DFT results

Formula	Space group	Case	Functional	Remark	Result	experiment
ZrMo₃C₂N₂	Pmmm, no. 47	-	TM	-	theoretical band gap E_g 0.0 eV	-
TiZrSn₂As₂	P4mm, no. 99	on the lattice of TiZrSn2Sb2	LDA (VWN)	-	DOS within ~0.2 eV of E_F 0.565 states/eV per atom	-
Mg₂Zn₃Se₄Te	R3m, no. 160	-3.6% uniaxial strain along [1-100]	DFT-HSE06	-	theoretical band gap E_g 1.3 eV	-
RbCu₄S₃	P4/mmm, no. 123	-	DFT-PBEsol	-	bulk resistivity at room temperature 67 μΩ·cm	-
CrSn2	I4/mmm	-	optB88-vdW	-	V/N 19 Å^3/atom	CrSn2 (Fddd): volume = 19.68 Å³/atom (diffraction)
two-layer pseudowollastonite (CaSiO₃)	-	+1% biaxial strain in the (001) plane	evGW0@r2SCAN	-	theoretical band gap E_g 7.6 eV	-
NiAlIn	F-43m	-	DFT-PBEsol	-	V/N 17 Å^3/atom	-
SrCoSi₆	P4/mmm, no. 123	on the lattice of SrCoAl6	vdW-DF2	doubtful: a control may not isolate what it is meant to, or may not be quite as described	DOS within ~0.2 eV of E_F 0.356 states/eV per atom	-
BaRaSr4S6	C2/m	-	DFT-PBEsol	-	polycrystalline longitudinal sound velocity 4.534 km s⁻¹; isotropic aggregate V_S 2.625 km s⁻¹; θ_D^el 283.3 K	-
CdZr₃N	Pmmm, no. 47	-	DFT-PBEsol	-	V/N 18 Å^3/atom	-
RbInI2	C2/c	-	DFT-PBEsol	-	harmonic average of the effective mass of holes over crystal directions 0.482 m₀; Voigt–Reuss–Hill shear modulus 4.45 GPa; modulus of elasticity (Hill average) 12.00 GPa; highest Γ-point phonon frequency of the simulation cell 97.16 cm⁻¹; ν (Hill average) 0.347; polycrystalline longitudinal sound velocity 2.106 km s⁻¹	-
MnAg₂	P4/nmm, no. 129	-	DFT-r2SCAN	not the ground state	lowest Γ-point phonon frequency excluding acoustic modes (imaginary reported as negative) 62.45 cm⁻¹	-
RbNaCdO₂	C2/m, no. 12	-	DFT-HSE06	-	lattice parameter along the a axis 12.59 Å; cell length b 3.783 Å; length of lattice vector c 9.173 Å; mass density 4.657 g/cm^3; average distance from each atom to its closest neighbor 2.359 Å; conventional unit cell angle β 124.4 deg	-
CoLi₇	I4/mmm, no. 139	-	DFT-PBEsol	-	isotropic aggregate V_S 2.444 km s⁻¹; θ_D^el 319.6 K	-
PtSiS₃	C2/m, no. 12	-	rVV10	-	theoretical band gap E_g 1.4 eV	-
TiNbMoZn	P4mm, no. 99	-	N12	-	DOS within ~0.2 eV of E_F 0.876 states/eV per atom; Fermi-surface average of v_F 2.823 10⁵ m/s; Voigt–Reuss–Hill shear modulus 41.02 GPa; modulus of elasticity (Hill average) 113.1 GPa; second-order elastic constant C11 249.0 GPa; second-order elastic constant C12 135.6 GPa	-